compound & symmetry & case & method & remark & result & lab value \\
\hline
trigonal Zr$_2$VC$_3$ & P$\bar{3}$m1 & - & PET-OMAD-S (machine-learned potential) & - & formation enthalpy -0.74 eV/atom & - \\
trigonal In$_3$Bi$_2$ & P$\bar{3}$m1 & - & r2SCAN & - & V/N 32.9 Å³/atom & - \\
orthorhombic HfTa$_2$W$_3$ & Cmm2 & - & optPBE-vdW & - & formation enthalpy 0.05 eV/atom & - \\
W3Te5O & Cm & - & r²SCAN+rVV10 & - & lowest optical phonon frequency at Γ (imaginary shown as negative) 57.44 cm^-1 & - \\
hexagonal Zr$_2$CuZn$_6$ & P6/mmm & - & SCAN & - & density of states N(E) averaged over approximately E$_F$ ± 0.2 eV 0.426 states/eV per atom & - \\
tetragonal Si$_5$C$_3$ & I$\bar{4}$2m & [001] axis strained uniaxially by +1.5% & SevenNet-l3i5 (machine-learned potential) & - & E(ε) − E(0) 1.279 meV atom⁻¹; uniaxial stress σ (positive in tension) 2.177 GPa & - \\
monoclinic AgCNS & C2/c & - & PBEsol & - & V/N 17.3 Å³/atom & volume 17.71 Å³/atom (diffraction) \\
Cu4SnPbS6 & Cm & - & PET-OMat-S (machine-learned potential) & without LO-TO splitting & highest optical phonon frequency at Γ 307 cm^-1 & - \\